r²SCAN gives cubic V6NiGe in Pm-3 a shear modulus of 97 GPa and a Young's modulus of 251 GPa. Experimentally, CuAl2 (I4/mcm) has a shear modulus of 41.4 GPa (4.2 K, ultrasonic pulse-echo). Experimentally, CuAl2 (body-centred tetragonal, I4/mcm) has a Young's modulus of 105 GPa. r²SCAN gives fluorite-type copper dialuminide in Fm-3m a shear modulus of 64 GPa and a Young's modulus of 160 GPa. r²SCAN gives AlHf6N3 in P21/m a shear modulus of 94 GPa and a Young's modulus of 237 GPa. r²SCAN predicts that orthorhombic NbCoB2 in Pnma has a shear modulus of 184 GPa and a Young's modulus of 452 GPa. r²SCAN gives tetragonal Ti4ZnAl5 in P4/m a shear modulus of 85 GPa and a Young's modulus of 206 GPa. r²SCAN gives orthorhombic Ho3Te2 in Pnma a shear modulus of 39 GPa and a Young's modulus of 99 GPa. r²SCAN predicts that monoclinic In7Ga8Al16CrO48 in C2 has a shear modulus of 66 GPa and a Young's modulus of 168 GPa. r²SCAN predicts that Ca2ZnN in Cmcm has a shear modulus of 19 GPa and a Young's modulus of 49 GPa. r2SCAN+rVV10 gives MgCdSi2P4 in I-4 a shear modulus of 40 GPa and a Young's modulus of 103 GPa. GGA-PBEsol predicts that trigonal Fe2Si3 in P-3m1 has a shear modulus of 112 GPa and a Young's modulus of 287 GPa. r²SCAN predicts that cubic Pr12Ni6In in Im-3 has a shear modulus of 19 GPa and a Young's modulus of 49 GPa. r²SCAN predicts that Bi8In4Nb3TcO28 in P1 has a shear modulus of 43 GPa and a Young's modulus of 112 GPa.